Q: What does r2SCAN+U give for Li3Mn2(PO4)3 in Pna21, no. 33?
A: The formation energy is -2.44 eV per atom.

Q: What does r²SCAN give for B2 RhGa?
A: The formation energy is -0.73 eV per atom.
Experimentally, it has a formation enthalpy of -146 kJ/mol (give or take 0.024, by direct synthesis calorimetry).